First-principles data

With r²SCAN+D3(BJ), we obtain for Ba5Ga [P4/mmm, no. 123] a density of states within about 0.2 eV of the Fermi level of 1.402 states/eV per atom. Calculations on VZn3 [P63/mmc, no. 194] with PBEsol+SOC yield a density of states within about 0.2 eV of the Fermi level of 0.553 states/eV per atom, a largest spin moment on one atom of 0.821 μB and a largest orbital moment on one atom, in size of 0.012 μB. With OFR2, we obtain for body-centered tetragonal In (biaxially strained by -1.5% in the (100) plane) a density of states within about 0.2 eV of the Fermi level of 0.404 states/eV per atom, a mean Fermi velocity of 16.10 10⁵ m/s, a Drude plasma energy (mean over directions) of 10.62 eV, a resistivity times mean free path, ρλ (mean over directions) of 7.216 10⁻¹⁶ Ω m² and a mean in-plane stress, positive in tension of -1.120 GPa. Experimentally, unstrained In (I4/mmm) has a plasma energy of 10.9 eV (unrestricted Drude plus two-Lorentz fit). With r²SCAN, we obtain for AuAg2Zn [I-4m2, no. 119] a density of states within about 0.2 eV of the Fermi level of 0.265 states/eV per atom, a mean Fermi velocity of 13.56 10⁵ m/s, a Drude plasma energy (mean over directions) of 8.928 eV, a Drude plasma energy (in the basal plane) of 8.721 eV, a Drude plasma energy (along c) of 9.329 eV and a resistivity times mean free path, ρλ (mean over directions) of 8.528 10⁻¹⁶ Ω m². With HSE06, we obtain for InAgZn [P-6m2, no. 187] a density of states within about 0.2 eV of the Fermi level of 0.237 states/eV per atom, a mean Fermi velocity of 12.51 10⁵ m/s, an elastic constant C11 of 99.71 GPa, an elastic constant C12 of 60.37 GPa, an elastic constant C13 of 38.03 GPa and an elastic constant C33 of 68.11 GPa. With HSEsol, we obtain for TaTi3Si2Ge2 [Pmmm, no. 47] a density of states within about 0.2 eV of the Fermi level of 0.451 states/eV per atom. Calculations on AuZn3 [Pm-3m] with AM05+SOC yield a density of states within about 0.2 eV of the Fermi level of 0.248 states/eV per atom and a mean Fermi velocity of 13.01 10⁵ m/s. Calculations on Sr3Al2SnGe [Imm2, no. 44] with vdW-DF3-opt2 yield a density of states within about 0.2 eV of the Fermi level of 0.308 states/eV per atom. Calculations on La2InGa3Al4 [Amm2] with PBEsol+SOC yield a density of states within about 0.2 eV of the Fermi level of 0.520 states/eV per atom. With GGA-PBEsol, we obtain for Hf2GaPb3 [P-4m2] (at 3 GPa) a density of states within about 0.2 eV of the Fermi level of 0.618 states/eV per atom. Calculations on Y4CS2 [Cmmm, no. 65] with r²SCAN+SOC yield a density of states within about 0.2 eV of the Fermi level of 0.454 states/eV per atom. With r²SCAN, we obtain for CdCaTe2 [P4/mmm, no. 123] a density of states within about 0.2 eV of the Fermi level of 0.271 states/eV per atom and a mean Fermi velocity of 3.283 10⁵ m/s.